compound & symmetry & system & observed & theory & remark & result \\
\hline
monoclinic ordered Cd$_{0.25}$Hg$_{0.75}$O & Pm & (010) biaxial strain, ε = +2% & - & optB86b-vdW & - & atomic volume 16 Å³/atom \\
tetragonal Ir2 Mo1 Ta1 & I-4m2 & - & - & DFT (PBEsol) & - & atomic volume 15 Å³/atom \\
monoclinic ordered Sc$_{0.4}$In$_{0.4}$Ga$_{0.2}$N & C2/m & - & - & r2SCAN meta-GGA & - & lowest optical-branch frequency at the BZ center (negative for an imaginary mode) 112.2 1/cm \\
rocksaline MgMoN$_{2}$ & - & (11-20) biaxial strain, ε = +2.4% & - & r2SCAN meta-GGA & - & theoretical band gap 0.9 eV \\
monoclinic Ag1 Cu2 Gd3 O6 & C2/m & - & - & HSE06 hybrid DFT & doubtful & hole conductivity effective mass (directional harmonic mean) 3.329 m0 \\
ZrCuGe & P-62m & - & - & SCAN+rVV10 & - & theoretical band gap 0.0 eV \\
rhombohedral ordered Mg$_{0.2}$Hg$_{0.6}$Zn$_{0.2}$Te & R3m & - & - & HISS & - & theoretical smallest valence-to-conduction band gap at the same k-point 0.862 eV \\
cubic Ga2 Ir1 & Fm-3m & - & - & AM05+SOC & without LO-TO splitting & ω$_{max}$(Γ) 189 1/cm \\
cubic vanadium metal & Fm-3m & - & V (Im-3m): volume 13.89 Å³/atom (diffraction) & DFT (PBEsol) & - & atomic volume 13 Å³/atom \\
orthorhombic Hf1 O8 Sn3 & Pmmm & - & - & TM & doubtful: it includes the strain energy of another functional's geometry & formation energy -2.3 eV/atom \\
rhombohedral Mg3 Rh4 Zr1 & R-3m & - & - & PET-MAD-S 1.6 (machine-learned potential) & - & Voigt–Reuss–Hill shear modulus 72.95 GPa; E$_{Hill}$ 184.9 GPa; elastic constant C$_{11}$ 230.4 GPa; elastic constant C$_{12}$ 83.77 GPa; elastic constant C$_{13}$ 82.83 GPa; elastic constant C$_{33}$ 232.7 GPa \\
cubic Cd4 In6 O12 Te1 & I-43m & - & - & HSE06 hybrid DFT & - & theoretical band gap 2.1 eV \\
tetragonal ordered Ta$_{0.5}$Nb$_{0.5}$W$_{0.5}$Mo$_{0.5}$ & I4/mmm & (001) biaxial strain, ε = -1% & - & MACE-MPA-0 (machine-learned potential) & without LO-TO splitting & ω$_{max}$(Γ) 232 1/cm \\
orthorhombic Br3 Cs3 Cu1 Fr1 & Amm2 & - & - & HSE06 hybrid DFT & doubtful: it includes the strain energy of another functional's geometry & mixing enthalpy with respect to Cmmm Fr$_{4}$CuBr$_{3}$ and Cmmm Cs$_{4}$CuBr$_{3}$ 0.113 meV atom⁻¹ \\
tetragonal Ni1 Ru1 Ta2 & P4/mmm & - & - & DFT-LDA & - & DOS within ~0.2 eV of E$_{F}$ 0.812 states/eV per atom; ⟨v$_{F}$⟩ 5.143 10⁵ m/s \\
rhombohedral tantalum(IV) selenide & R-3m & [1-100]–[11-20] shear strain: +2.25% & - & HSE06+D3(BJ) & without LO-TO splitting & ω$_{max}$(Γ) 289 1/cm \\